Crystal	Symmetry	System	Functional	Remark	Result	lab value
Hf₂AlB₆	-	thin film exposing the (10-10) face, ~9 Å thick ({11-20} of the parent hexagonal lattice), outermost Hf replaced by Nb	r2SCAN	-	calculated band gap 0.00 eV	-
In₂Ir₂O₇	Fd-3m	-	SevenNet-l3i5 (machine-learned potential)	-	bulk modulus 179 GPa	-
MnGa₄Al	I4/mcm	neutral Al-on-Mn antisite defect, 24 atoms/cell	r2SCAN	-	density of states within about 0.4 eV of the Fermi level 0.382 states/eV per atom; spin polarisation near the Fermi level -31.35 %; net spin moment of the cell 5.532 μB; largest spin moment on one atom 2.347 μB	-
BaRhPtIn₂	P4/nmm	(100)-oriented surface, 4.6 Å slab	HSE06	-	work function 3.20 eV	-
HfTi3O8	Cm	neutral Ti interstitial, 36-atom cell	HSE06	-	largest shift of a host atom 0.294 Å	-
Sr₂Zn₄Ga₃Ge	C222	In substitutional on Ga (4-fold site), substitution level 1/9	r2SCAN+SOC	-	density of states within about 0.4 eV of the Fermi level 0.335 states/eV per atom	-
ZnCd₄SeSTe₃	Cm	-	HSE06	-	calculated band gap 1.16 eV	-
HfZrS₂Se₂	P2/m	neutral Hf-site vacancy (next to 2 S and 4 Se), pure-element reservoirs, 24-atom supercell	r2SCAN+D3(BJ)	-	formation energy 7.86 eV	-
CsKAc₂Cl₈	Imma	-	r2SCAN	-	volume 33.0 Å³/atom	-
Cu₄AlInS₆	Cm	-	r2SCAN+SOC	-	density of states within about 0.4 eV of the Fermi level 0.523 states/eV per atom	-
LaRhGa₄Ge₂	P4/mmm	-	r2SCAN	-	density 7.279 g/cm³; mean distance to the nearest neighbour 2.611 Å; lattice constant a 4.384 Å; lattice constant c 7.903 Å; mean distance from Ge to its 5 nearest neighbours 2.581 Å	-
Y₅RhPd₄	P4/mmm	(101)-oriented surface, 6.8 Å slab	PBEsol	-	surface energy 1.51 J/m2	-
CdI2-type TiTe₂	-	Co substitutional on Ti, substitution level 1/9	HSE06	doubtful: it includes the strain energy of another functional's geometry	substitution energy 2.35 eV	-
HfVBr₆	P-31m	-	rev-vdW-DF2	-	largest spin moment on one atom 2.463 μB	-
NbMoSeTe3	P3m1	neutral F interstitial, 24-atom cell, from the pure elements	r2SCAN	doubtful: it includes the strain energy of another functional's geometry	formation energy -2.35 eV	-
Ir2Co	C2/m	Mn substituting for Co, 8.33% Mn	PBEsol	-	density of states within about 0.4 eV of the Fermi level 1.223 states/eV per atom; spin polarisation near the Fermi level -0.44 %; net spin moment of the cell 18.17 μB; largest spin moment on one atom 2.098 μB	-
AgLi₂AsTe₄	I-42m	-	HSE06	-	calculated band gap 0.77 eV	-
WTiO₄	Pmc2₁	(110)-oriented surface, 3.6 Å slab	PBEsol	-	electron affinity 4.47 eV	-
In₃Ga₂As₂Sb₃	I-4m2	(100)-oriented surface, 6.6 Å slab	r2SCAN	-	mean distance to the nearest neighbour 2.646 Å; distance between the film's outermost nuclei 5.190 Å; shortest distance between two atoms 2.449 Å	-
Li2BaSiSSe3	Cm	As substituting for S, 1 in 8	r2SCAN	-	net spin moment of the cell 1 μB; largest spin moment on one atom 0.341 μB	-
SrV₃O₇	Pmmn	Mn substitutional on vanadium (10-fold site), substitution level 1/12	HSE06	-	calculated widest gap near the Fermi level 3.084 eV; calculated gap between filled and empty levels 3.084 eV; net spin moment of the cell 14 μB; largest spin moment on one atom 2.409 μB	-
2H-WS2	P63/mmc	Ge substituting for S, 1 in 16	MACE-MPA-0 (machine-learned potential)	doubtful: it includes the strain energy of another functional's geometry	substitution energy 2.75 eV	-
hexagonal ZnTe	P6₃mc	-	CAM-B3LYP	-	calculated widest gap near the Fermi level 4.744 eV; calculated gap between filled and empty levels 4.744 eV	ZnTe (P63mc): band gap 2.3 eV (nanostructure, micro-photoluminescence of single nanowires at room temperature)
PtNi₃GeSi₃	R3	Al substitutional on Ge, substitution level 1/4	HSE06	-	substitution energy -1.73 eV	-